First-principles data

With PBE+D4, we obtain for Hg4SbB3O10 (Cm, #8) a CBM effective mass of 1.12 m0.
With PBEsol, we obtain for SnSi2Ge3 (Imm2, #44) (remark: doubtful: the gap is so narrow that the bands may be inverted) a CBM effective mass of 0.26 m0.
With PBE, we obtain for Ga2AlPAs2 (Imm2, #44) a CBM effective mass of 0.07 m0.
With PBE, we obtain for monoclinic HfO2 (P21/c) (+1.5% biaxial strain in the (100) plane) a CBM effective mass of 1.31 m0.
With r2SCAN, we obtain for HfSi3O8 (P-4m2, #115) a CBM effective mass of 0.67 m0.
With PBE, we obtain for TeMoO6 (I4/m, #87) a CBM effective mass of 0.32 m0.
Calculations on B4N3P (R-3m, #166) (under +1.5% shear between [1-100] and [11-20]) with LDA yield a CBM effective mass of 0.67 m0.
With r²SCAN+rVV10, we obtain for SrTiO3 (Imma) (-1.6% biaxial strain in the (001) plane) a CBM effective mass of 0.66 m0. Experimentally, SrTiO3 (Pm-3m) has an electron mass of 1.5 mₑ (a cyclotron mass, at a low temperature, by quantum oscillations, on electron-doped single crystals).
Calculations on SrCaO2 (P-6m2, #187) (-1% strain applied along the [1-100] axis) with PBE (remark: doubtful) yield a CBM effective mass of 0.75 m0.
With LDA, we obtain for Na6CdBr8 (Fm-3m, #225) a CBM effective mass of 0.36 m0.
Calculations on HfZr3O8 (C222, #21) with LAK yield a CBM effective mass of 0.67 m0.
With PBEsol, we obtain for B3P2As (Cmc21, #36) (remark: doubtful) a CBM effective mass of 0.35 m0.
With PBE, we obtain for β-NaHSO4 a CBM effective mass of 0.56 m0.
Calculations on MgZnSi2As4 (I-4, #82) (-3.6% uniaxial deformation along [110], cell otherwise fixed) with r2SCAN yield a CBM effective mass of 0.29 m0.
With TPSS, we obtain for a sheet of As4Se4BrClI2 (+2.25% uniaxial strain along a shortest lattice vector) (remark: doubtful: the k-points may have missed a band edge, or a crossing of bands) a CBM effective mass of 0.24 m0.
With r2SCAN, we obtain for RbAsF6 (R-3, #148) a CBM effective mass of 0.86 m0.
Calculations on wurtzite ZnSe (P63mc) (+3% biaxial strain in the (0001) plane, other dimensions held) with PBE yield a CBM effective mass of 0.08 m0. In experiments on unstrained ZnSe (F-43m), the electron mass is 0.147 m_e (single crystal, polaron mass, two-photon magnetoabsorption).
Calculations on Sr3Mo2O9 (R-3c, #167) with LDA yield a CBM effective mass of 3.16 m0.
With rev-vdW-DF2, we obtain for PbGeO2 (Cm, #8) (external pressure of 4 GPa) a CBM effective mass of 0.38 m0.
Calculations on InAlO3 (R3c, #161) with LAK yield a CBM effective mass of 0.31 m0.
With RPBE, we obtain for TaSbV2O10 (P4, #75) (biaxially strained by +0.8% in the (001) plane) a CBM effective mass of 1.23 m0.
With rev-vdW-DF2, we obtain for a 2D slab of Hf2ZrS6 (biaxially strained in plane by +2%) (remark: doubtful) a CBM effective mass of 0.52 m0.
With r2SCAN, we obtain for B3 AlSb (biaxially strained by +3% in the (001) plane) (remark: doubtful: the result may have an error that comes from the set-up or the analysis) a CBM effective mass of 0.31 m0. In the lab, unstrained AlSb (zincblende, F-43m) shows an electron mass of 0.39 m_e (X minimum).
Calculations on GeSi4C5 (I-4m2, #119) (+2.4% uniaxial deformation along [110], cell otherwise fixed) with PBEsol (remark: doubtful) yield a CBM effective mass of 0.30 m0.